Computed values

Q: What does PBE+D3(BJ) give for HfZrS4 (P-3m1) (1 + 1 superlattice)?
A: The mean atomic volume is 21.6 Å^3/atom.

Task: estimate the PBE result for rock-salt aluminum arsenide (Fm-3m, #225).
Answer: mean atomic volume 18.7 Å^3/atom
As measured, AlAs (F-43m) has a volume of 22.67 Å³/atom (diffraction).